Simulation summary

DFT-PBEsol gives the (001) surface of PdCoFe₂ in Cmcm (thickness t = 8.1 Å) an average nearest-neighbor distance of 2.426 Å, an extent of the slab's atomic coordinates along the surface normal of 6.241 Å and a min. internuclear distance of 2.356 Å.
DFT (LDA) predicts that TaScBa₂O₆ in P4/mmm has a computed largest spacing between adjacent energy levels near the Fermi level of 0.885 eV and a computed energy separation between the highest filled and lowest empty states of 0.885 eV. In the lab, TaScBa2O6 (Fm-3m) shows a band gap of 4.66 eV (powder, diffuse reflectance).
HSE06@PBE gives the (100) surface of ZnMgF₄ in Cmmm (thickness t = 10.1 Å) a computed bandgap energy of 6.5 eV.
rev-vdW-DF2 predicts that Ge₂SbScSe₅ in P3m1 has a ΔH_f of -0.7 eV per atom.
vdW-DF2 predicts that Ge₃Sn in P2₁/m has an electronic density of states near the Fermi level (within about 0.2 eV) of 0.117 states/eV per atom.
DFT-PBE predicts that K3RbCd4Cl12 in Im-3m has a ΔH_f of -1.5 eV per atom.
DFT (LDA) gives a neutral missing As atom (v_As) in Al₂InAsSb₂ in I-4m2 (periodic cell with 30 atoms) an avg. 1NN radial relaxation around the defect (+ outward, − inward) of -0.332 Å and a maximum atomic displacement in the host lattice of 0.550 Å.
DFT-PBE predicts that the (110) surface of ZnSe (zinc(II) selenide) (thickness t = 11.9 Å) has an electron affinity (EA) of 3.9 eV. Experimentally, it has an electron affinity of 4.12 eV ((110) face, photoemission ionisation energy minus band gap).
DFT-r2SCAN predicts that the (001) surface of rocksalt tantalum monocarbide (thickness t = 8.9 Å) has an E_vac − E_F of 3.4 eV. As measured, it has a work function of 4.3 eV ((001) face, experiment quoted from Aizawa).
rev-vdW-DF2 gives a neutral missing Se atom (v_Se) (next to 3 Ti) in TiHfSe₄ in P-3m1 (periodic cell with 24 atoms) an electronic density of states near the Fermi level (within about 0.4 eV) of 0.523 states/eV per atom.
DFT (LDA) gives a Sn dopant on a Sb site (Sn_Sb) in Zn₂CaSb₂ in P-3m1 (on 1 of 12 sublattice sites) (remark: doubtful: it includes the strain energy of another functional's geometry) a substitution energy of 0.7 eV.
DFT-PBEsol gives a neutral Si-on-Ge antisite defect (Si_Ge) in Ge₃Si₃N₈ in P-6 (periodic cell with 28 atoms) a computed largest spacing between adjacent energy levels near the Fermi level of 3.266 eV and a computed energy separation between the highest filled and lowest empty states of 3.266 eV.